Simulation summary

r2SCAN run on beta-PbO2 in P42/mnm, no. 136 (remark: without LO-TO splitting) finished: highest zone-center phonon frequency = 640 cm-1; vs expt.: highest zone-centre phonon = 653 cm⁻¹ (Raman)